Benchmark for Hf(SO4)2·4H2O (Fddd)

Volume. Calculations give 8.8 Å³/atom with r2SCAN+rVV10. Measurements give 8.96 Å³/atom (100 K, diffraction).